Simulation summary

| Formula | Symmetry | Case | Functional | Remark | Result | experiment |
|---|---|---|---|---|---|---|
| orthorhombic PtSi | Pnma | -1% biaxial strain parallel to (001) | PET-OMAD-S (machine-learned potential) | - | minimum optical phonon frequency ω_min at the Γ point (imaginary modes negative) 12.93 cm⁻¹ | - |
| PbZrO3 | Amm2 | at 1.5 gigapascals | GGA-PBEsol | - | minimum optical phonon frequency ω_min at the Γ point (imaginary modes negative) -70.67 cm⁻¹ | - |
| Al2PSb | P3m1 | -3% [11-20] uniaxial strain | CHGNet 0.3.0 (machine-learned potential) | - | minimum optical phonon frequency ω_min at the Γ point (imaginary modes negative) 47.59 cm⁻¹ | - |
| Hg2SeTe | P3m1 | +2% [11-20] uniaxial strain | GGA-PBEsol | - | minimum optical phonon frequency ω_min at the Γ point (imaginary modes negative) 17.82 cm⁻¹ | - |
| KBBF (KBe2BO3F2) | R32 | - | GGA-PBE | - | minimum optical phonon frequency ω_min at the Γ point (imaginary modes negative) 79.06 cm⁻¹; mean clamped-ion dielectric constant 2.159; long-wavelength index of refraction (isotropic average) 1.470; birefringence (n_e − n_o) -0.091 | refractive index = 1.492 (at 400 nm, in the basal plane), size of the birefringence = 0.0848 (single crystal, at 546 nm) |
| InTe | P63/mmc | -0.8% uniaxial strain along [11-20] | PBE+D3(BJ) | - | minimum optical phonon frequency ω_min at the Γ point (imaginary modes negative) 16.82 cm⁻¹ | - |
| BiSbTe3 | - | sheet, +3% biaxial strain in its plane | SevenNet-0 (machine-learned potential) | - | minimum optical phonon frequency ω_min at the Γ point (imaginary modes negative) 34.95 cm⁻¹ | - |
| C15 LuAl2 | - | in the ScAl2 lattice | PET-OMat-S (machine-learned potential) | - | minimum optical phonon frequency ω_min at the Γ point (imaginary modes negative) 120.2 cm⁻¹ | - |
| TaWCo6 | P4/mmm | - | SevenNet-0 (machine-learned potential) | - | minimum optical phonon frequency ω_min at the Γ point (imaginary modes negative) 83.41 cm⁻¹ | - |
| HfSnO4 | I4_1md | - | MACE-MPA-0 (machine-learned potential) | - | minimum optical phonon frequency ω_min at the Γ point (imaginary modes negative) 84.87 cm⁻¹ | - |
| Cs5RbF6 | P-3m1 | - | GGA-PBEsol | - | minimum optical phonon frequency ω_min at the Γ point (imaginary modes negative) 26.04 cm⁻¹; mean clamped-ion dielectric constant 2.385 | - |
| Sn3Ge3N8 | R3 | - | PET-OMat-S (machine-learned potential) | - | minimum optical phonon frequency ω_min at the Γ point (imaginary modes negative) 90.92 cm⁻¹ | - |
| GaBAsSb | R3m | - | revPBE | - | minimum optical phonon frequency ω_min at the Γ point (imaginary modes negative) 31.36 cm⁻¹ | - |
| rhombohedral GeTe | - | - | PET-OMat-S (machine-learned potential) | - | minimum optical phonon frequency ω_min at the Γ point (imaginary modes negative) 98.33 cm⁻¹ | - |
| MoSe2 | - | sheet, in the NbSe2 lattice | GGA-PBEsol | - | minimum optical phonon frequency ω_min at the Γ point (imaginary modes negative) 160.6 cm⁻¹ | - |
| HfAl | P4/mmm | - | PET-MAD-S 1.6 (machine-learned potential) | - | minimum optical phonon frequency ω_min at the Γ point (imaginary modes negative) 246.5 cm⁻¹ | - |
| ScGa2N3 | P3m1 | - | PET-OMat-S (machine-learned potential) | - | minimum optical phonon frequency ω_min at the Γ point (imaginary modes negative) 103.3 cm⁻¹ | - |
| hexagonal MgB2 | - | - | GGA-PBEsol | - | minimum optical phonon frequency ω_min at the Γ point (imaginary modes negative) 341.2 cm⁻¹ | - |
| MnZnOS | P3m1 | -2.25% [0001] uniaxial strain | SevenNet-l3i5 (machine-learned potential) | - | minimum optical phonon frequency ω_min at the Γ point (imaginary modes negative) 78.47 cm⁻¹ | - |
| 1T-PtS2 | - | -2.4% biaxial strain parallel to (0001) | rev-vdW-DF2 | - | minimum optical phonon frequency ω_min at the Γ point (imaginary modes negative) 293.8 cm⁻¹ | - |
| WMoN2 | Pmm2 | - | GGA-PBE | - | minimum optical phonon frequency ω_min at the Γ point (imaginary modes negative) 97.48 cm⁻¹ | - |
| Al2AsSb | P3m1 | -2% biaxial strain parallel to (0001) | GGA-PBEsol | - | minimum optical phonon frequency ω_min at the Γ point (imaginary modes negative) 32.83 cm⁻¹ | - |
| MoNbN2 | P4/mmm | - | RPBE | - | minimum optical phonon frequency ω_min at the Γ point (imaginary modes negative) -317.2 cm⁻¹ | - |
| CrTi2HfN4 | P2/m | - | PET-OMat-S (machine-learned potential) | - | minimum optical phonon frequency ω_min at the Γ point (imaginary modes negative) 55.04 cm⁻¹ | - |
| CaSO4 | F-43m | +2% [111] uniaxial strain | RPBE | - | minimum optical phonon frequency ω_min at the Γ point (imaginary modes negative) -37.53 cm⁻¹; mean clamped-ion dielectric constant 1.825; long-wavelength index of refraction (isotropic average) 1.351; birefringence (n_e − n_o) 0.003 | unstrained CaSO4 (anhydrite, Cmcm): electronic permittivity = 2.5 (polycrystal, at optical frequencies), size of the birefringence = 0.044 (single crystal, average value for the natural mineral); unstrained CaSO4 (phase not stated): refractive index = 1.57 (single crystal, visible light, dry salt) |
| Al3NP2 | P3m1 | -3% biaxial strain parallel to (0001) | GGA-PBE | - | minimum optical phonon frequency ω_min at the Γ point (imaginary modes negative) 87.82 cm⁻¹ | - |
| VOS | Pmn2_1 | - | MACE-MPA-0 (machine-learned potential) | doubtful: it relaxed to a cell whose proportions differ from the given one's by over 8% | minimum optical phonon frequency ω_min at the Γ point (imaginary modes negative) 88.49 cm⁻¹ | - |
| GaAlPSb | R3m | +1% biaxial strain parallel to (0001) | MACE-MPA-0 (machine-learned potential) | - | minimum optical phonon frequency ω_min at the Γ point (imaginary modes negative) 69.82 cm⁻¹ | - |
| Pb2BiTaO6 | Amm2 | - | SevenNet-0+D3(BJ) (machine-learned potential) | - | minimum optical phonon frequency ω_min at the Γ point (imaginary modes negative) 40.89 cm⁻¹ | - |
| eitelite Na2MgC2O6 | - | at 2.5 gigapascals | r²SCAN | - | minimum optical phonon frequency ω_min at the Γ point (imaginary modes negative) 119.9 cm⁻¹; mean clamped-ion dielectric constant 2.433; long-wavelength index of refraction (isotropic average) 1.560; birefringence (n_e − n_o) -0.149 | Na2MgC2O6 (R-3) at ambient pressure: refractive index = 1.605 (at 589 nm, in the basal plane) |
| ThCr2Si2-type LaPd2As2 | - | +1% biaxial strain parallel to (001) | DFT-LDA | - | minimum optical phonon frequency ω_min at the Γ point (imaginary modes negative) 13.95 cm⁻¹ | - |
| ZrPtSi | F-43m | -0.5% biaxial strain parallel to (001) | DFT-LDA | - | minimum optical phonon frequency ω_min at the Γ point (imaginary modes negative) 219.3 cm⁻¹ | - |